DFT results

Formula & Space group & System & Method & Remark & Result & experimental value \\
\hline
diamond (carbon) & - & ε$_{biax}$ = -3% in the (001) plane, all other strains zero & PBE+D3 & - & hole mass (harmonic mean over directions) 0.331 m_e; energy relative to the unstrained cell 40.07 meV/atom; mean in-plane stress, positive in tension -40.08 GPa & unstrained C (diamond, Fd-3m): hole mass 0.75 m_e (Hall effective mass) \\
CaHfMoO6 & P312 & - & DFT (PBEsol) & - & hole mass (harmonic mean over directions) 4.365 m_e & - \\
tetragonal BaMn$_2$As$_2$ (barium manganese arsenide) & I4/mmm, No. 139 & FM ordering & DFT (PBE) & - & net magnetic moment 0.78 μB/atom & - \\
cubic CaIr$_2$ & Fd$\bar{3}$m, No. 227 & lattice parameters set to SrIr$_2$ values & DFT (PBE) & - & density of states within about 0.2 eV of the Fermi level 1.097 states/eV per atom & - \\
trigonal Sn$_2$VSe$_3$Te$_3$ & P3m1, No. 156 & - & PBE+D3(BJ) & - & lattice constant a 3.829 Å; lattice constant c 18.11 Å; density 6.557 g/cm³; mean distance to the nearest neighbour 2.739 Å & - \\
K4CuAs2 & R-3m & - & LAK & doubtful: it includes the strain energy of another functional's geometry & formation energy -0.44 eV/atom & - \\
hexagonal MoSSe & P$\bar{6}$m2, No. 187 & - & DFT (PBEsol) & doubtful: it includes the strain energy of another functional's geometry & energy relative to the P3m1 order 2.516 meV/atom & - \\
trigonal ordered In$_{0.5}$Ga$_{0.5}$Sb & P3m1, No. 156 & +4.5% [11$\bar{2}$0]/[1$\bar{1}$00] shear strain & HSE06 hybrid DFT & doubtful: it includes the strain energy of another functional's geometry & energy relative to the unstrained cell 4.567 meV/atom & - \\
trigonal ordered In$_{0.5}$Al$_{0.5}$P & P3m1, No. 156 & - & DFT-LDA & - & calculated smallest direct gap 1.581 eV & In0.5Al0.5P (zincblende random alloy, F-43m): smallest direct gap 2.6 eV (film, low-temperature optical absorption) \\
rhombohedral ordered Mg$_{0.2}$Cd$_{0.8}$O & R3m, No. 160 & - & PBE+D3(BJ) & - & volume 15.8 Å³/atom & - \\
orthorhombic HfZrNb$_2$O$_8$ & Pmm2, No. 25 & -1% (001) biaxial strain & PET-MAD-S 1.6 (machine-learned potential) & - & energy relative to the unstrained cell 3.903 meV/atom; mean in-plane stress, positive in tension -5.851 GPa & - \\
SrInP & P-6m2 & - & DFT (PBE) & - & lattice constant a 4.686 Å; lattice constant c 4.341 Å; density 4.694 g/cm³; mean distance to the nearest neighbour 2.960 Å & - \\
tetragonal Cs$_2$InBiCl$_6$ & P4/mmm, No. 123 & - & MACE-MPA-0 (machine-learned potential) & - & formation energy -1.50 eV/atom & - \\
trigonal TiWN & P3m1, No. 156 & - & SevenNet-0 (machine-learned potential) & without LO-TO splitting & highest zone-center phonon frequency 619 cm-1 & - \\
orthorhombic TiMo$_2$NbSi$_4$ & Pmm2, No. 25 & - & SCAN & doubtful: it includes the strain energy of another functional's geometry & formation energy -0.30 eV/atom & - \\
SnVS4 & - & sheet & RPBE & - & work function 6.08 eV & - \\
PdRu5GeSi5 & P4mm & - & WC & doubtful: it includes the strain energy of another functional's geometry & formation energy -0.40 eV/atom & - \\
Hf2Au & I4/mmm & on the lattice of Hf2Cu & r2SCAN meta-GGA & - & density of states within about 0.2 eV of the Fermi level 0.309 states/eV per atom; mean Fermi velocity 5.495 10⁵ m/s & - \\
Ge3SiO8 & C2 & +2% biaxial strain in the (001) plane, other dimensions held & HSE06@PBE & - & calculated band gap 5.74 eV & - \\
hexagonal ScAg$_2$ & P6/mmm, No. 191 & at p = 3 GPa & DFT (PBEsol) & without LO-TO splitting & highest zone-center phonon frequency 192 cm-1 & - \\
MoNi3 & Pmmn & - & DFT (PBEsol) & - & lattice constant a 4.179 Å; lattice constant b 4.964 Å; lattice constant c 4.405 Å; density 9.886 g/cm³; mean distance to the nearest neighbour 2.475 Å; shortest distance from Ni to its first shell of neighbours 2.468 Å & a = 4.228, b = 5.064, c = 4.448 Å (diffraction, on the paper's own axes) \\
LuMn4Al8 & I4/mmm & at 8 GPa & r2SCAN meta-GGA & - & density of states within about 0.4 eV of the Fermi level 0.508 states/eV per atom & - \\
K3CuCrO4 & Cmcm & - & PBE+U & - & largest spin moment on one atom 3.570 μB & - \\
tetragonal SrZnSn$_2$O$_6$ & P4/mmm, No. 123 & - & DFT-LDA & doubtful: the gap is so narrow that the bands may be inverted & hole mass (harmonic mean over directions) 1.180 m_e & - \\